Formula	Space group	System	Functional	Heat of formation [eV per atom]	experiment
cubic LaAlF6	No. 225	-	r2SCAN meta-GGA	-4.10	-
monoclinic CrVO4	No. 9	-	DFT (PBE)	-2.15	-
Sc3PtAu2In3	P-62m	no spin	r2SCAN meta-GGA	-0.85	-
tetragonal CsNi3Sn5	No. 99	-	r2SCAN meta-GGA	0.02	-
tetragonal LiFe4P	No. 97	-	r2SCAN meta-GGA	-0.05	-
monoclinic YScCl3	No. 12	-	r²SCAN+rVV10	-2.13	-
vacancy-ordered double perovskite Rb2TeBr6	Fm-3m	-	r²SCAN+rVV10	-1.19	-
Ba4Lu2Ti2O11	R32	-	HSE06 hybrid DFT	-3.26	-
hexagonal Ti5B6H6	No. 187	-	DFT (PBE)	-0.64	-
VOF2	P4mm	-	HSE06+D3	-2.87	-
Nb3CoB4	Immm	-	DFT (PBE)	-0.50	-
tetragonal UAs2	No. 129	-	r2SCAN meta-GGA	-0.86	formation enthalpy = -251 kJ/mol (298 K)
orthorhombic Pb(OH)Cl	No. 62	-	r²SCAN+rVV10	-1.33	formation enthalpy = -110.1 kcal/mol, or -1.194 eV/atom (laurionite)
C14 W2Co3Si	-	-	DFT (PBE)	-0.29	-
rhombohedral RbLuMg3Se5	No. 160	-	r²SCAN+rVV10	-1.65	-
hexagonal NaCaCrF6	No. 182	-	DFT (PBEsol)	-3.10	-
orthorhombic CaScMoO4	No. 74	-	r²SCAN+U	-3.06	-
orthorhombic Y2Ir3Si5	No. 72	-	r2SCAN meta-GGA	-1.05	-
hexagonal RuGa2	No. 180	-	DFT (PBE)	-0.37	RuGa2 (Fddd): formation enthalpy = -123 kJ/mol (give or take 0.017, by direct synthesis calorimetry)
rhombohedral SiBCP	No. 160	-	DFT (PBE)	-0.22	-
tetragonal RbRh4As4	No. 87	-	r²SCAN+rVV10	-0.43	-
monoclinic BeSiAsP	No. 9	-	r2SCAN meta-GGA	-0.37	-
RbCd4Sb3	Cmcm	-	r²SCAN+rVV10	-0.25	-
monoclinic NbTeI	No. 12	-	r²SCAN+rVV10	-0.61	-
tetragonal Tl2FeAuCl6	No. 139	-	r²SCAN+U+rVV10	-0.90	-
rhombohedral B3CN3	No. 160	-	r2SCAN meta-GGA	-1.05	-
CrMoCl6	P-31m	-	DFT (PBE)	-1.05	-
orthorhombic GdHO	No. 62	-	DFT (PBE)	-2.18	-
tetragonal LaAlCrS4	No. 82	-	r²SCAN+rVV10	-1.60	-
trigonal Y(BH4)H2	No. 147	-	DFT (PBE)	-0.32	-
half-Heusler ZrRhBi	-	-	r2SCAN meta-GGA	-0.84	-
SrCaSn	P-62m	-	r2SCAN meta-GGA	-0.78	-